Task: estimate the rev-vdW-DF2 result for MnCl2 in C2/m.
Answer: energy of formation -1.17 eV/atom
Experiment gives MnCl2 (hexagonal, R-3m) a formation enthalpy of -481.3 kJ/mol.

Task: estimate the PBE+U result for Li3GdCl6 in C2/c.
Answer: volume 23.2 Å³/atom

Task: estimate the r²SCAN result for Ta3VO10 in #38 (remark: doubtful: the cell's symmetry or starting geometry may have kept it from a lower structure).
Answer: calculated band gap 2.30 eV

Q: What does RPBE give for RuFeAl2 in #123 (remark: doubtful)?
A: The net moment is 0.26 μB/atom.

Q: What does MACE-MPA-0+D3(BJ) (machine-learned potential) give for CdZn3O4 in R3m (-0.75% biaxial strain in the (0001) plane)?
A: The volume is 13.0 Å³/atom.

Task: estimate the GGA-PBEsol result for InGa4P3Sb2 in Cm.
Answer: volume 24.2 Å³/atom

Task: estimate the GGA-PBEsol result for Fe3Co2Pt in #164.
Answer: volume 12.0 Å³/atom

Q: What does GGA-PBEsol give for Sr2HfZrO6 in #38?
A: The mean electron mass is 0.67 m_e.

Q: What does r²SCAN give for an isolated sheet of CaCl2 (in-plane strain: -1.2%, biaxial)?
A: The mean distance to the nearest neighbour is 2.741 Å, the height between the outermost atoms is 2.862 Å, the shortest distance from Ca to its first shell of neighbours is 2.741 Å and the longest distance from Ca to its first shell of neighbours is 2.741 Å.

Q: What does GGA-PBEsol give for Cd3SeTe2 in #156?
A: The lattice constant a is 4.484 Å, the lattice constant c is 10.97 Å, the density is 5.835 g/cm³ and the mean distance to the nearest neighbour is 2.714 Å.

Task: estimate the GGA-PBEsol result for Tl2OsBr6 in Fm-3m.
Answer: volume 28.6 Å³/atom

Q: What does PET-OMat-S (machine-learned potential) give for Cd5SnS2Se4 in P3m1?
A: The energy of formation is -0.55 eV/atom.

Q: What does GGA-PBEsol give for Sc2InGaO6 in #146?
A: The hole mass (harmonic mean over directions) is 1.449 m_e.

Q: What does MEAM (force field) give for zinc-blende AlN (+0.75% (111) biaxial strain)?
A: The volume is 10.5 Å³/atom.
In the lab, unstrained AlN (P63mc) shows a volume of 10.43 Å³/atom (diffraction).

Task: estimate the SevenNet-0 (machine-learned potential) result for ordered Si0.625Ge0.375 in #215.
Answer: lowest optical phonon at the zone centre (negative if imaginary) 118.0 cm⁻¹

Task: estimate the GGA-PBEsol result for HgZn3S2Se2 in #38.
Answer: lattice constant a 3.974 Å, lattice constant b 7.924 Å, lattice constant c 11.27 Å, density 5.788 g/cm³, mean distance to the nearest neighbour 2.387 Å and shortest distance from Se to its first shell of neighbours 2.435 Å

Task: estimate the LDA (VWN) result for ordered MnHg0.5Cd0.5 in #225 (uniaxially strained by +2.4% along [111]).
Answer: density of states within about 0.2 eV of the Fermi level 0.622 states/eV per atom, mean Fermi velocity 3.826 10⁵ m/s and largest spin moment on one atom 3.776 μB

Task: estimate the GFN1-xTB (tight binding) result for HfZrTi2Se8 in Pmm2 (+3.6% shear strain between [100] and [010]) (remark: doubtful: it relaxed to a cell whose proportions differ from the given one's by over 8%).
Answer: calculated band gap 0.04 eV

Q: What does AM05 give for α-CdP2?
A: The energy of formation is -0.13 eV/atom.

Q: What does GGA-PBEsol give for Sr2TiNbO6 in P4/mmm (+1.6% uniaxial strain along [001], other dimensions held)?
A: The mean distance to the nearest neighbour is 2.133 Å, the shortest distance from O to its first shell of neighbours is 1.980 Å and the longest distance from O to its first shell of neighbours is 2.023 Å.

Task: estimate the PW91 result for MnN in #139.
Answer: net moment 0.00 μB/atom

Q: What does r²SCAN give for ordered GeSe0.5Te0.5 in #8 (-1% (010) biaxial strain)?
A: The lattice constant a is 7.579 Å, the lattice constant b is 4.083 Å, the lattice constant c is 6.920 Å, the density is 5.743 g/cm³, the mean distance to the nearest neighbour is 2.659 Å and the shortest distance from Se to its first shell of neighbours is 2.597 Å.

Q: What does WC give for AgIn2Ge2 in #141?
A: The volume is 22.8 Å³/atom.

Task: estimate the GGA-PBEsol result for BeNiO2 in #156.
Answer: density of states within about 0.2 eV of the Fermi level 0.223 states/eV per atom, mean Fermi velocity 1.162 10⁵ m/s, spin polarisation near the Fermi level -84.04 % and largest spin moment on one atom 1.506 μB

Q: What does HSE06@PBE give for Ta2O5 in #65 (ε_biax = +1.6% in the (001) plane, all other strains zero)?
A: The calculated smallest direct gap is 4.586 eV.
In the lab, unstrained Ta2O5 (Amm2) shows a band gap of 4.0 eV (powder, diffuse reflectance).

Q: What does GGA-PBE give for delta-TiN?
A: The volume is 9.6 Å³/atom.
Experiment gives it a volume of 9.51 Å³/atom (diffraction).

Q: What does GGA-PBE give for HfTiNbVN4 in #10?
A: The energy of formation is -1.58 eV/atom.

Q: What does GGA-PBE give for Ge2Ta2O7 in #227?
A: The energy of formation is -2.12 eV/atom.

Task: estimate the rigid-ion Morse (force field) result for Si2GeO6 in C2 (+2.25% biaxial strain in the (001) plane).
Answer: volume 14.3 Å³/atom

Task: estimate the GW (G0W0 from PBEsol) result for YSc2GaN4 in P4mm (on the lattice of YSc2InN4).
Answer: calculated band gap 0.71 eV

Task: estimate the MS2 result for Ba3P in P63/mcm.
Answer: calculated band gap 0.00 eV

Task: estimate the PET-OMat-S (machine-learned potential) result for YSc2N3 in #71.
Answer: volume 12.6 Å³/atom